According to HSE06, BaMg$_{2}$As$_{2}$O$_{8}$ (R$\bar{3}$) has an atomic volume of 13.3 Å³/atom.
According to PBEsol, Ca$_{2}$SrAl$_{2}$As$_{4}$ (C2/m) has an atomic volume of 24.1 Å³/atom.
Experimentally, PuRu2 (Fd-3m) has a volume of 17.38 Å³/atom (diffraction). According to PBEsol, PuRu2 (P63/mmc) has an atomic volume of 16.7 Å³/atom.
At the r²SCAN+rVV10 level, YbCo2Ga2 (I4/mmm) (-3% biaxial strain in the (001) plane) shows an atomic volume of 15.3 Å³/atom.
According to rev-vdW-DF2, 1T-hafnium ditelluride (+0.8% axial strain in the [11$\bar{2}$0] direction) has an atomic volume of 29.9 Å³/atom.
At the EAM (force field) level, Co2AgPd (P21/m) shows an atomic volume of 13.7 Å³/atom.
According to r2SCAN, Zr$_{4}$HfMoN$_{6}$ (C2/m) has an atomic volume of 13.4 Å³/atom.
At the r²SCAN+D3(BJ) level, HfSn$_{2}$Se$_{6}$ (R$\bar{3}$) ((0001) plane strained biaxially by +1%) shows an atomic volume of 26.6 Å³/atom.
According to PBEsol, Sn2Ge5Te7 (R-3m) (+1% uniaxial strain along [0001]) has an atomic volume of 27.3 Å³/atom.
At the BEEF-vdW level, Hg$_{5}$Se$_{4}$Te (P3m1) (-1.5% axial strain in the [0001] direction) shows an atomic volume of 33.1 Å³/atom.
According to rev-vdW-DF2, InAlS$_{2}$ (I$\bar{4}$2d) has an atomic volume of 24.4 Å³/atom.
At the r²SCAN+D3(BJ) level, Ti$_{3}$VC$_{2}$P$_{2}$ (P$\bar{3}$m1) (+2.4% axial strain in the [0001] direction) shows an atomic volume of 12.1 Å³/atom.
At the PBEsol level, Pt$_{2}$Ni$_{3}$Al$_{5}$ (P2/m) (-2.4% axial strain in the [001] direction) shows an atomic volume of 12.8 Å³/atom.
When YPd3 (Pm-3m) is measured, the volume is 16.74 Å³/atom (diffraction). At the PBEsol level, L12 YPd$_{3}$ (Pm$\bar{3}$m) shows an atomic volume of 16.7 Å³/atom.
According to r2SCAN, Au$_{4}$In$_{3}$Sb$_{3}$ (P3m1) ((0001) plane strained biaxially by +2%) has an atomic volume of 24.7 Å³/atom.
At the r2SCAN level, In$_{3}$Al$_{3}$N$_{5}$Sb (P3m1) shows an atomic volume of 15.4 Å³/atom.
In experiments on unstrained Si (Ia-3), the volume is 18.26 Å³/atom (diffraction). According to HSE06, silicon-III (-3% axial strain in the [110] direction) has an atomic volume of 17.8 Å³/atom.
Experiment gives Pd3Sn (Pm-3m) a volume of 15.61 Å³/atom (diffraction). At the SevenNet-l3i5 (machine-learned potential) level, Pd$_{3}$Sn (Fm$\bar{3}$m) shows an atomic volume of 16.6 Å³/atom.
According to PET-OMAD-S (machine-learned potential), SrCaMg$_{2}$Cu$_{4}$ (P4/mmm) (+1% axial strain in the [100] direction) has an atomic volume of 19.2 Å³/atom.
At the N12 level, PbCd2S3 (P3m1) shows an atomic volume of 27.7 Å³/atom.
According to r²SCAN+rVV10, Bi$_{2}$Al$_{2}$Te$_{3}$S$_{3}$ (Pm) has an atomic volume of 26.9 Å³/atom.
According to r2SCAN, RhCo$_{3}$Ag$_{3}$Au (P$\bar{4}$m2) (remark: doubtful: it relaxed to a cell whose proportions differ from the given one's by over 8%) has an atomic volume of 14.9 Å³/atom.
According to PBEsol, ZrMoSi (I4/mmm) has an atomic volume of 16.8 Å³/atom.
At the r2SCAN level, Hg$_{2}$Cd$_{6}$S$_{7}$Se (P3m1) ((11$\bar{2}$0) plane strained biaxially by +2%) shows an atomic volume of 26.5 Å³/atom.